Relaxed structures from a DFT study of Si on O's site in Ga2O3 (R-3c)

They can include metastable forms and reference structures, such as a clean host or a free molecule. Learned potentials proposed many of the starting structures, and made any amorphous part.

A periodic cell (Ga32O47Si, charge +2), relaxed in r2SCAN with forces of up to 0.28 eV/Å left:
80
Lattice="-4.9855 -8.6352 0 -9.971 0 0 -4.9855 -2.8784 -8.9624" pbc="T T T"
Ga -9.999 -8.648 -8.651
Ga -12.47 -4.397 -8.723
Ga -15.003 -8.661 -8.644
Ga -7.504 -4.406 -8.505
O -9.103 -10.229 -7.961
O -11.651 -2.834 -7.954
O -16.765 -8.84 -7.867
O -14.221 -7.108 -7.855
O -14.012 -10.087 -7.826
O -11.718 -8.818 -7.846
O -9.219 -7.122 -7.795
O -11.488 -5.78 -7.842
O -6.499 -5.833 -7.818
O -14.202 -4.489 -7.847
O -9.245 -4.494 -7.826
O -6.808 -2.783 -7.842
Ga -5.119 -2.987 -7.066
Ga -7.482 -7.281 -6.981
Ga -12.464 -7.229 -7.028
Ga -9.951 -2.9 -7.013
Ga -17.639 -10.425 -6.752
Ga -12.441 -10.088 -6.423
Ga -14.972 -5.82 -6.435
Ga -9.985 -5.729 -6.392
O -5.797 -4.239 -5.653
O -10.647 -10.252 -5.641
O -13.098 -8.52 -5.587
O -15.935 -7.19 -5.552
O -10.934 -7.169 -5.585
O -13.241 -5.998 -5.621
O -8.25 -5.842 -5.589
O -10.747 -4.105 -5.62
O -8.468 -2.855 -5.601
O -15.622 -10.015 -5.453
O -8.21 -8.389 -5.442
Ga -12.697 -4.202 -5.084
Ga -10.013 -8.621 -4.784
Ga -14.778 -8.505 -4.776
Ga -7.5 -4.287 -4.766
Si -17.283 -9.876 -4.661
Ga -4.925 -3.029 -4.253
Ga -12.399 -7.109 -4.17
Ga -7.551 -7.069 -4.154
Ga -9.928 -2.84 -4.188
O -3.908 -1.407 -3.675
O -11.763 -2.63 -3.59
O -6.692 -8.732 -3.468
O -11.416 -8.646 -3.366
O -11.714 -5.534 -3.361
O -8.997 -4.277 -3.355
O -6.669 -3.021 -3.401
O -14.176 -7.351 -3.332
O -9.254 -7.315 -3.295
O -6.746 -5.602 -3.331
O -9.178 -1.285 -3.304
O -4.067 -4.374 -3.205
Ga -7.418 -1.476 -2.575
Ga -5.045 -5.816 -2.491
Ga -9.993 -5.702 -2.534
Ga -2.528 -1.46 -2.194
Ga -12.552 -4.424 -1.955
Ga -14.877 -8.698 -1.901
Ga -10.026 -8.547 -1.895
Ga -7.489 -4.336 -1.925
O -5.808 -7.165 -1.191
O -10.789 -4.412 -1.173
O -5.893 -1.484 -1.206
O -13.151 -8.812 -1.135
O -8.324 -8.791 -1.079
O -10.76 -7.014 -1.122
O -13.513 -5.821 -1.088
O -8.498 -5.76 -1.108
O -5.784 -4.498 -1.06
O -8.231 -2.77 -1.123
O -3.24 -2.821 -1.068
O -10.947 -1.43 -1.055
Ga -12.474 -7.207 -0.392
Ga -7.519 -7.207 -0.303
Ga -9.977 -2.929 -0.295
Ga -5.005 -2.93 -0.274

A periodic cell (Ga32O47Si, charge +4), relaxed in r2SCAN with forces of up to 0.10 eV/Å left:
80
Lattice="-4.9855 -8.6352 0 -9.971 0 0 -4.9855 -2.8784 -8.9624" pbc="T T T"
Ga -9.974 -8.656 -8.705
Ga -14.94 -8.615 -8.727
Ga -12.44 -4.371 -8.713
Ga -7.474 -4.364 -8.444
O -9.028 -10.18 -7.977
O -16.711 -8.74 -7.961
O -11.691 -8.817 -7.853
O -14.202 -7.076 -7.863
O -11.467 -5.804 -7.886
O -11.593 -2.815 -7.924
O -13.997 -10.031 -7.818
O -9.196 -7.144 -7.798
O -6.43 -5.766 -7.8
O -9.228 -4.516 -7.775
O -14.13 -4.435 -7.794
O -6.78 -2.756 -7.782
Ga -12.459 -7.243 -7.066
Ga -7.44 -7.184 -7.07
Ga -9.889 -2.882 -7.13
Ga -5.035 -2.917 -7.065
Ga -17.454 -10.123 -6.907
Ga -12.442 -10.091 -6.408
Ga -14.909 -5.786 -6.411
Ga -10.007 -5.778 -6.408
O -10.669 -10.29 -5.592
O -13.193 -8.548 -5.601
O -10.952 -7.253 -5.625
O -15.97 -7.246 -5.596
O -13.182 -5.951 -5.624
O -8.234 -5.971 -5.613
O -5.705 -4.206 -5.615
O -8.586 -2.909 -5.611
O -15.925 -10.16 -5.507
O -8.186 -8.869 -5.524
O -13.126 -2.794 -5.514
Ga -12.005 -4.504 -5.143
Ga -10.018 -8.666 -4.812
Ga -14.894 -8.609 -4.803
Ga -7.476 -4.359 -4.794
Si -12.439 -1.518 -4.484
Ga -12.455 -7.211 -4.198
Ga -7.476 -7.163 -4.174
Ga -4.98 -3.021 -4.173
Ga -9.867 -2.853 -4.084
O -6.716 -8.84 -3.478
O -3.933 -1.488 -3.467
O -11.416 -8.682 -3.381
O -14.225 -7.375 -3.374
O -9.203 -7.409 -3.397
O -11.679 -5.613 -3.411
O -6.725 -5.637 -3.379
O -8.988 -4.356 -3.415
O -6.733 -3.048 -3.405
O -11.686 -2.74 -3.416
O -9.201 -1.269 -3.36
O -3.985 -4.352 -3.34
Ga -9.954 -5.777 -2.575
Ga -4.991 -5.769 -2.571
Ga -7.42 -1.482 -2.564
Ga -2.468 -1.436 -2.057
Ga -12.498 -4.358 -2.034
Ga -14.86 -8.649 -1.901
Ga -9.977 -8.614 -1.935
Ga -7.461 -4.341 -1.938
O -13.128 -8.811 -1.165
O -5.778 -7.132 -1.189
O -10.702 -7.043 -1.177
O -13.475 -5.783 -1.183
O -8.467 -5.775 -1.152
O -10.741 -4.41 -1.208
O -8.225 -2.758 -1.152
O -5.882 -1.494 -1.195
O -5.738 -4.495 -1.119
O -8.306 -8.769 -1.004
O -3.192 -2.825 -1.001
O -10.876 -1.38 -1.002
Ga -12.45 -7.183 -0.551
Ga -7.473 -7.181 -0.288
Ga -9.943 -2.911 -0.293
Ga -4.981 -2.943 -0.294

A periodic cell (Ga76O113Si, charge +4), relaxed in r2SCAN:
190
Lattice="7.4783 10.0743 4.4812 12.4638 -1.4392 -4.4812 -4.9855 11.5135 -4.4812" pbc="T T T"
O 8.409 11.443 -7.949
O 8.273 8.545 -7.801
O 5.688 10.197 -7.847
Ga 7.384 10.057 -7.074
Ga 9.957 11.495 -6.891
Ga 7.504 7.191 -6.417
Ga 4.982 11.508 -6.423
O 9.22 4.465 -5.586
O 6.496 5.757 -5.602
O 11.479 5.761 -5.594
O 4.231 7.065 -5.602
O 9.246 7.076 -5.615
O 1.735 8.77 -5.612
O 6.78 8.781 -5.598
O 4.016 10.068 -5.6
O 6.777 11.326 -5.597
O 1.74 11.383 -5.578
O 4.255 13.067 -5.571
O 6.505 14.386 -5.603
O 11.424 14.377 -5.6
O 9.203 15.633 -5.599
O 9.312 10.19 -5.491
O 11.475 11.487 -5.478
O 9.241 12.752 -5.504
Ga 10.465 8.48 -5.151
Ga 12.454 4.332 -4.771
Ga -0.002 8.617 -4.805
Ga 4.987 8.629 -4.772
Ga 7.405 12.946 -4.794
Ga 2.509 12.958 -4.784
Ga 12.507 13.032 -4.783
Ga 9.948 17.281 -4.785
Ga 7.503 4.345 -4.74
Si 9.978 11.472 -4.467
Ga 12.429 1.447 -4.212
Ga 4.997 5.772 -4.178
Ga 9.965 5.78 -4.171
Ga 7.475 9.949 -4.151
Ga -2.495 10.041 -4.235
Ga 2.517 10.062 -4.209
Ga 4.98 14.39 -4.177
Ga 9.943 14.468 -4.161
Ga 12.433 18.695 -4.204
Ga 12.556 10.143 -4.065
O 8.514 11.487 -3.46
O 10.705 12.794 -3.467
O -1.761 14.316 -3.453
O 8.452 0 -3.354
O 5.97 4.329 -3.369
O 10.958 4.326 -3.354
O 3.251 5.641 -3.368
O 0.752 7.335 -3.365
O 5.743 7.34 -3.367
O 10.754 7.399 -3.402
O -1.518 8.624 -3.375
O 3.478 8.641 -3.361
O 13.409 8.637 -3.383
O 0.77 9.916 -3.359
O 5.743 9.947 -3.36
O 10.74 10.266 -3.399
O -1.64 11.586 -3.403
O 6.016 12.91 -3.36
O 8.217 14.202 -3.367
O 3.245 14.256 -3.353
O 13.158 14.255 -3.351
O 5.739 15.945 -3.357
O 10.732 15.966 -3.355
O 15.7 15.978 -3.354
O 8.456 17.25 -3.385
O 10.708 18.57 -3.367
O 10.727 1.298 -3.335
O 8.239 3.012 -3.335
O 13.233 2.955 -3.32
O 8.242 5.636 -3.347
O 13.222 5.616 -3.347
O 8.45 8.631 -3.273
O 3.217 11.644 -3.333
O 13.21 11.73 -3.33
O 0.953 13 -3.336
O 13.452 17.295 -3.349
Ga 0.094 11.494 -2.658
Ga 14.992 2.95 -2.6
Ga 5.021 2.893 -2.545
Ga 9.971 2.881 -2.534
Ga -2.501 7.184 -2.538
Ga 2.488 7.215 -2.544
Ga 7.463 7.193 -2.512
Ga 12.454 7.189 -2.521
Ga 4.975 11.499 -2.529
Ga 14.988 11.532 -2.5
Ga 2.489 15.839 -2.534
Ga 7.466 15.841 -2.534
Ga 12.467 15.865 -2.519
Ga 9.972 20.142 -2.55
Ga 12.446 4.321 -1.953
Ga -0.012 8.624 -1.974
Ga 9.906 8.583 -1.981
Ga 9.974 11.541 -2.042
Ga 2.503 12.97 -1.953
Ga 5.008 -0.023 -1.938
Ga 7.494 4.326 -1.928
Ga 2.497 4.367 -1.939
Ga 4.98 8.639 -1.938
Ga 14.951 8.643 -1.94
Ga 7.418 13.03 -1.878
Ga 12.563 12.984 -1.852
Ga 17.442 12.971 -1.923
Ga -0.001 17.289 -1.949
Ga 4.973 17.257 -1.939
Ga 9.965 17.275 -1.945
O 1.488 2.915 -1.155
O 11.668 8.559 -1.173
O 6.536 11.505 -1.157
O 11.671 14.5 -1.151
O 4.249 1.571 -1.14
O 6.504 2.882 -1.112
O -0.762 4.197 -1.105
O 4.237 4.209 -1.123
O 9.224 4.172 -1.108
O 1.726 5.908 -1.107
O 6.716 5.885 -1.114
O 11.697 5.896 -1.126
O 16.664 5.883 -1.124
O 3.983 7.215 -1.124
O 8.979 7.17 -1.1
O 13.951 7.205 -1.13
O 1.708 8.536 -1.123
O 6.696 8.502 -1.092
O 16.678 8.506 -1.132
O 4.213 10.223 -1.122
O 14.188 10.217 -1.138
O 1.359 11.533 -1.12
O 16.472 11.517 -1.113
O 4.227 12.823 -1.121
O 14.256 12.839 -1.086
O 1.733 14.513 -1.114
O 6.683 14.56 -1.108
O 3.98 15.834 -1.11
O 8.976 15.831 -1.139
O 1.708 17.127 -1.092
O 6.712 17.138 -1.127
O 4.209 18.836 -1.116
O 6.498 20.134 -1.127
O 9.246 10.155 -0.997
O 11.544 11.594 -1.004
O 9.128 12.861 -1.017
Ga 2.48 1.462 -0.558
Ga 9.963 5.746 -0.283
Ga 4.984 5.787 -0.303
Ga 2.48 10.078 -0.302
Ga 7.452 10.056 -0.269
Ga 12.476 10.059 -0.269
Ga 17.431 10.069 -0.297
Ga 4.953 14.405 -0.269
Ga 9.961 14.435 -0.261
Ga 2.469 18.707 -0.291
Ga 5.004 2.922 0.255
Ga 2.478 7.222 0.282
Ga 7.472 7.192 0.309
Ga 12.452 7.184 0.292
Ga 4.96 11.52 0.299
Ga 14.967 11.52 0.324
Ga 7.461 15.845 0.304
Ga 2.49 15.851 0.311
Ga 9.96 11.508 0.557
O 5.728 4.457 1.143
O 3.484 5.799 1.111
O 8.455 5.754 1.135
O 5.733 7.073 1.131
O 10.727 7.053 1.116
O 3.222 8.79 1.115
O 8.212 8.764 1.141
O 13.214 8.756 1.109
O 5.943 10.089 1.118
O 3.199 11.404 1.088
O 13.233 11.377 1.138
O 5.718 13.088 1.113
O 3.457 14.413 1.134
O 8.449 14.42 1.131
O 5.731 15.7 1.132
O 10.966 10.058 1.168
O 8.2 11.39 1.17
O 10.729 13.105 1.168
Ga 4.962 8.641 1.933
Ga 9.955 8.597 1.926
Ga 7.441 12.989 1.935
Ga 7.433 10.069 2.547
O 9.209 9.931 3.334
O 6.478 8.634 3.377
O 6.699 11.652 3.361

A periodic cell (Ga32O47Si, charge +1, atomic moments summing to 0.8 μB), relaxed in r2SCAN with forces of up to 0.47 eV/Å left:
80
Lattice="-4.9855 -8.6352 0 -9.971 0 0 -4.9855 -2.8784 -8.9624" pbc="T T T"
Ga -12.468 -4.46 -8.811
Ga -10.046 -8.575 -8.709
Ga -7.512 -4.314 -8.711
Ga -14.993 -8.652 -8.635
O -9.125 -10.041 -8.049
O -9.22 -7.037 -7.858
O -6.489 -5.707 -7.85
O -9.225 -4.438 -7.867
O -6.803 -2.737 -7.882
O -14.011 -10.094 -7.844
O -11.749 -8.768 -7.844
O -16.736 -8.748 -7.782
O -14.229 -7.079 -7.833
O -11.495 -5.799 -7.841
O -14.17 -4.469 -7.843
O -11.782 -3.022 -7.727
Ga -5.114 -2.785 -7.145
Ga -12.484 -7.212 -6.995
Ga -7.489 -7.078 -7.031
Ga -9.903 -2.907 -6.95
Ga -12.474 -10.057 -6.429
Ga -14.939 -5.754 -6.407
Ga -9.959 -5.775 -6.427
Si -12.872 -3.082 -6.377
Ga -17.248 -9.634 -6.118
O -10.695 -10.217 -5.616
O -15.508 -10.139 -5.568
O -13.171 -8.535 -5.564
O -15.932 -7.187 -5.589
O -10.938 -7.199 -5.587
O -13.241 -6.033 -5.557
O -8.209 -5.825 -5.62
O -5.707 -4.158 -5.595
O -8.401 -2.861 -5.587
O -8.298 -8.262 -5.544
O -10.573 -4.213 -5.539
Ga -9.993 -8.639 -4.751
Ga -7.475 -4.305 -4.784
Ga -14.883 -8.567 -4.714
Ga -12.417 -4.473 -4.686
Ga -12.443 -7.239 -4.172
Ga -7.496 -7.141 -4.138
Ga -9.942 -2.87 -4.145
Ga -5.073 -2.912 -4.145
O -4.189 -1.366 -3.477
O -6.516 -8.638 -3.398
O -6.718 -5.596 -3.363
O -4.022 -4.307 -3.366
O -6.761 -3.007 -3.352
O -11.456 -8.654 -3.344
O -14.177 -7.338 -3.32
O -9.24 -7.317 -3.293
O -11.714 -5.659 -3.331
O -8.985 -4.323 -3.328
O -11.675 -3.013 -3.32
O -9.213 -1.298 -3.312
Ga -7.49 -1.435 -2.56
Ga -2.494 -1.437 -2.555
Ga -4.988 -5.761 -2.535
Ga -9.98 -5.742 -2.498
Ga -14.964 -8.636 -1.913
Ga -10.007 -8.602 -1.907
Ga -12.478 -4.294 -1.925
Ga -7.503 -4.344 -1.95
O -8.264 -8.777 -1.156
O -5.816 -7.061 -1.191
O -13.473 -5.714 -1.151
O -5.961 -1.473 -1.157
O -13.206 -8.788 -1.11
O -8.502 -5.763 -1.108
O -10.761 -4.476 -1.092
O -5.767 -4.434 -1.126
O -8.273 -2.786 -1.138
O -3.261 -2.736 -1.129
O -10.962 -1.433 -1.106
O -10.809 -7.098 -1.022
Ga -12.578 -7.162 -0.263
Ga -7.519 -7.196 -0.32
Ga -10.008 -2.907 -0.296
Ga -4.979 -2.881 -0.288

A periodic cell (Ga32O47Si, charge +4), relaxed in HSE06:
80
Lattice="-4.9855 -8.6352 0 -9.971 0 0 -4.9855 -2.8784 -8.9624" pbc="T T T"
Ga -9.971 -8.651 -8.696
Ga -14.939 -8.619 -8.726
Ga -12.444 -4.37 -8.701
Ga -7.473 -4.369 -8.439
O -9.03 -10.174 -7.966
O -16.706 -8.745 -7.955
O -11.692 -8.818 -7.858
O -14.2 -7.078 -7.87
O -11.463 -5.804 -7.889
O -11.587 -2.823 -7.911
O -13.997 -10.04 -7.825
O -9.184 -7.145 -7.798
O -6.431 -5.766 -7.804
O -9.218 -4.519 -7.778
O -14.134 -4.429 -7.789
O -6.783 -2.765 -7.783
Ga -12.456 -7.242 -7.074
Ga -7.426 -7.184 -7.076
Ga -9.878 -2.893 -7.137
Ga -5.044 -2.912 -7.069
Ga -17.45 -10.129 -6.904
Ga -12.446 -10.09 -6.411
Ga -14.909 -5.782 -6.412
Ga -9.988 -5.8 -6.421
O -10.676 -10.291 -5.598
O -13.198 -8.55 -5.608
O -10.948 -7.259 -5.629
O -15.967 -7.242 -5.6
O -13.18 -5.951 -5.635
O -8.229 -5.973 -5.611
O -5.707 -4.209 -5.609
O -8.591 -2.908 -5.608
O -15.926 -10.15 -5.494
O -8.187 -8.877 -5.521
O -13.115 -2.795 -5.508
Ga -11.998 -4.508 -5.172
Ga -10.019 -8.673 -4.818
Ga -14.895 -8.601 -4.809
Ga -7.481 -4.361 -4.785
Si -12.439 -1.52 -4.486
Ga -12.456 -7.208 -4.206
Ga -7.48 -7.166 -4.17
Ga -4.984 -3.028 -4.166
Ga -9.857 -2.835 -4.07
O -6.723 -8.841 -3.484
O -3.93 -1.497 -3.475
O -11.416 -8.679 -3.383
O -14.226 -7.372 -3.376
O -9.206 -7.407 -3.396
O -11.682 -5.609 -3.422
O -6.732 -5.642 -3.371
O -8.995 -4.348 -3.411
O -6.735 -3.047 -3.398
O -11.677 -2.73 -3.42
O -9.192 -1.261 -3.352
O -4.011 -4.35 -3.313
Ga -9.962 -5.771 -2.581
Ga -4.999 -5.775 -2.564
Ga -7.414 -1.476 -2.559
Ga -2.466 -1.436 -2.062
Ga -12.509 -4.36 -2.039
Ga -14.853 -8.651 -1.892
Ga -9.976 -8.602 -1.929
Ga -7.464 -4.339 -1.927
O -13.128 -8.803 -1.153
O -5.774 -7.137 -1.187
O -10.71 -7.043 -1.176
O -13.474 -5.784 -1.176
O -8.47 -5.774 -1.152
O -10.748 -4.412 -1.211
O -5.882 -1.485 -1.196
O -5.744 -4.495 -1.108
O -8.223 -2.755 -1.146
O -8.303 -8.765 -1.014
O -3.195 -2.821 -1.005
O -10.873 -1.385 -1.008
Ga -12.452 -7.177 -0.556
Ga -7.471 -7.182 -0.297
Ga -9.945 -2.917 -0.301
Ga -4.985 -2.937 -0.308

A periodic cell (Ga32O47Si, charge +4), relaxed in DD-RSH-CAM with forces of up to 0.16 eV/Å left:
80
Lattice="-4.9855 -8.6352 0 -9.971 0 0 -4.9855 -2.8784 -8.9624" pbc="T T T"
Ga -9.972 -8.655 -8.699
Ga -14.936 -8.621 -8.732
Ga -12.444 -4.368 -8.702
Ga -7.47 -4.371 -8.452
O -9.027 -10.171 -7.954
O -16.701 -8.747 -7.95
O -11.696 -8.82 -7.86
O -14.201 -7.077 -7.874
O -11.46 -5.807 -7.894
O -11.588 -2.823 -7.904
O -13.997 -10.046 -7.832
O -9.178 -7.149 -7.801
O -6.429 -5.764 -7.807
O -9.213 -4.523 -7.785
O -14.135 -4.426 -7.788
O -6.782 -2.768 -7.786
Ga -12.458 -7.243 -7.073
Ga -7.416 -7.183 -7.075
Ga -9.873 -2.903 -7.14
Ga -5.049 -2.907 -7.066
Ga -17.446 -10.128 -6.896
Ga -12.451 -10.09 -6.419
Ga -14.909 -5.777 -6.42
Ga -9.972 -5.834 -6.448
O -10.683 -10.291 -5.6
O -13.203 -8.549 -5.609
O -10.949 -7.267 -5.632
O -15.965 -7.237 -5.603
O -13.178 -5.954 -5.64
O -8.224 -5.974 -5.611
O -5.704 -4.207 -5.606
O -8.59 -2.906 -5.61
O -15.938 -10.135 -5.482
O -8.189 -8.883 -5.514
O -13.106 -2.787 -5.5
Ga -12.007 -4.51 -5.157
Ga -10.021 -8.68 -4.81
Ga -14.9 -8.594 -4.801
Ga -7.48 -4.359 -4.773
Si -12.441 -1.514 -4.48
Ga -12.456 -7.212 -4.213
Ga -7.489 -7.165 -4.177
Ga -4.981 -3.03 -4.171
Ga -9.857 -2.828 -4.077
O -6.734 -8.835 -3.488
O -3.929 -1.499 -3.481
O -11.416 -8.682 -3.382
O -14.227 -7.374 -3.377
O -9.213 -7.4 -3.396
O -11.686 -5.612 -3.417
O -6.736 -5.645 -3.371
O -8.994 -4.342 -3.407
O -6.73 -3.047 -3.392
O -11.676 -2.712 -3.42
O -4.017 -4.351 -3.303
O -9.189 -1.262 -3.347
Ga -9.964 -5.764 -2.575
Ga -5.003 -5.779 -2.557
Ga -7.409 -1.477 -2.549
Ga -2.467 -1.435 -2.072
Ga -12.517 -4.365 -2.036
Ga -14.847 -8.655 -1.893
Ga -9.977 -8.591 -1.931
Ga -7.464 -4.339 -1.93
O -13.127 -8.8 -1.151
O -5.77 -7.139 -1.184
O -10.713 -7.039 -1.176
O -13.475 -5.788 -1.173
O -10.752 -4.413 -1.21
O -5.881 -1.479 -1.194
O -8.469 -5.772 -1.15
O -5.744 -4.498 -1.105
O -8.22 -2.754 -1.142
O -8.299 -8.763 -1.027
O -3.197 -2.816 -1.013
O -10.876 -1.389 -1.016
Ga -12.451 -7.177 -0.544
Ga -7.471 -7.184 -0.296
Ga -9.944 -2.917 -0.301
Ga -4.985 -2.936 -0.314
